First-principles data

We ran r²SCAN on MnPd6Zr [P4/mmm] (fixed TaMnPd6 cell) and found that its polycrystalline transverse sound velocity is 2.607 km/s and its Debye temperature from elastic constants is 352.9 K.

As measured, GeIrTi (Pnma) has a Debye temperature of 399 K (polycrystal, calorimetric, T^3 term of low-temperature specific heat). We ran PBEsol on GeIrTi [P-62m] and found that its polycrystalline transverse sound velocity is 2.812 km/s and its Debye temperature from elastic constants is 379.8 K.

We ran PET-MAD-S 1.6 (machine-learned potential) on Pb2SeS3 [Pma2] and found that its polycrystalline transverse sound velocity is 1.904 km/s and its Debye temperature from elastic constants is 216.9 K.

We ran r²SCAN on Ni3PdPt2 [P3m1] and found that its polycrystalline transverse sound velocity is 2.501 km/s and its Debye temperature from elastic constants is 352.0 K.

When LaLuSi2 [Amm2] is calculated with HSE06, the polycrystalline transverse sound velocity is 2.883 km/s and the Debye temperature from elastic constants is 334.1 K.

When Fe5Ta4Zr [P4/mmm] (at 6 GPa) is calculated with r²SCAN, the polycrystalline transverse sound velocity is 2.615 km/s and the Debye temperature from elastic constants is 359.4 K.

When Al2Co4CrFe [R-3m] is calculated with PBEsol, the polycrystalline transverse sound velocity is 3.807 km/s and the Debye temperature from elastic constants is 565.5 K.

When YCoC [P42/mmc] is calculated with PBEsol, the polycrystalline transverse sound velocity is 3.234 km/s and the Debye temperature from elastic constants is 440.7 K.

We ran MACE-MPA-0 (machine-learned potential) on Co2PdSe4 [P1] (ordered, space group P1) and found that its polycrystalline transverse sound velocity is 1.912 km/s and its Debye temperature from elastic constants is 244.8 K.

When BRu6ScTi [P4/nmm] is calculated with SevenNet-0 (machine-learned potential), the polycrystalline transverse sound velocity is 1.389 km/s and the Debye temperature from elastic constants is 195.0 K.

We ran PBEsol on Co7La3Pd2 [R-3m] and found that its polycrystalline transverse sound velocity is 1.360 km/s and its Debye temperature from elastic constants is 184.4 K.

We ran WC on CoGeV [F-43m] and found that its polycrystalline transverse sound velocity is 3.632 km/s and its Debye temperature from elastic constants is 504.7 K.